ZrMnSi2 (Immm): calculated and measured properties

Volume. Calculations give 14.82 Å³/atom with DFT (r2SCAN), 14.62 Å³/atom with DFT (PBE) and 14.18 Å³/atom with DFT (PBEsol). In the lab it is 14.72 Å³/atom (diffraction).